First-principles data

In experiments on CdS (F-43m), the band gap is 2.42 eV (sphalerite, 298 K). GW (G0W0@PBE) gives zinc-blende CdS (F-43m) a calculated band gap of 2.0 eV.
Experiment gives unstrained BN (P-6m2) an optical gap of 6.04 eV (deep-UV cryogenic micro-photoluminescence of the exciton). GW (G0W0@PBE) predicts that BN (P-6m2) (biaxially strained by -1% in the (0001) plane) has a calculated band gap of 6.0 eV.
PBEsol predicts that GaAlN2 (P4/mmm) (-0.75% axial strain in the [110] direction) has a calculated band gap of 1.0 eV.
HSE06@PBE predicts that BeZnSeTe (P3m1) (biaxially strained by +1.5% in the (0001) plane) has a calculated band gap of 2.1 eV.
In experiments on SiO2 (P42/mnm) at ambient pressure, the optical gap is 8.75 eV (single crystal, 290 K, optical absorption threshold). LDA predicts that stishovite (SiO2) (P42/mnm) (at 16 GPa) has a calculated band gap of 6.5 eV.
Experimentally, LuAu (Pm-3m) has a band gap of 0 eV (CsCl type, a metal, no gap). PBE+D3(BJ) predicts that B2 LuAu has a calculated band gap of 0.0 eV.
As measured, CaCd2P2 (P-3m1) has a band gap of 1.58 eV (powder, photoluminescence). PBEsol gives CaCd2P2 (C2/m) a calculated band gap of 0.9 eV.
LAK predicts that NaYSe2 (R-3m) (constrained to the NaYS2 lattice) has a calculated band gap of 2.2 eV.